First-principles data

With SOGGA, we obtain for Ba$_2$Cu$_2$HfS$_5$ (C2/m) a volume of 20.9 Å³/atom.
Calculations on Zn$_4$S$_3$Te (Pmm2) with BEEF-vdW (remark: doubtful: it relaxed to a cell whose proportions differ from the given one's by over 8%) yield a volume of 24.8 Å³/atom.
Calculations on ZrTi$_2$Pd$_3$Zn$_6$ (Imm2) with PET-MAD-S 1.6 (machine-learned potential) yield a volume of 15.0 Å³/atom.
Calculations on Cs$_3$CuF$_6$ (P-1) (at 4 GPa) with DFT (PBEsol) yield a volume of 18.3 Å³/atom.
With HSE06+D3(BJ), we obtain for TiTe$_2$ (Cm) a volume of 25.2 Å³/atom. In the lab, TiTe2 (P-3m1) shows a volume of 26.76 Å³/atom (diffraction).
With PET-OMAD-S (machine-learned potential), we obtain for ScAuO$_2$ (R-3m) a volume of 13.5 Å³/atom.
Calculations on 3R-LaCuO$_2$ (+2.4% biaxial strain in the (0001) plane) with SCAN+rVV10 yield a volume of 18.4 Å³/atom. Experimentally, unstrained LaCuO2 (R-3m) has a volume of 18.10 Å³/atom (diffraction).
Calculations on Sc$_2$C$_3$N$_6$ (C2/m) with PET-OMAD-S (machine-learned potential) yield a volume of 10.8 Å³/atom.
Calculations on alpha-SnS (Pnma) (-1% uniaxial strain along [001]) with DFT (r2SCAN) yield a volume of 25.5 Å³/atom. In experiments on unstrained SnS (Pnma), the volume is 24.31 Å³/atom (diffraction).
Calculations on ZrMo$_2$O$_8$ (P-3m1) with HSE06+D3 (remark: doubtful: two programs disagree under rVV10) yield a volume of 16.4 Å³/atom. In experiments on ZrMo2O8 (C2/c), the volume is 13.00 Å³/atom (diffraction).
With vdW-DF-cx, we obtain for BS (R3m) a volume of 13.6 Å³/atom.
Calculations on ScNbSe$_4$ (P2/c) with DFT (PBEsol) yield a volume of 23.0 Å³/atom.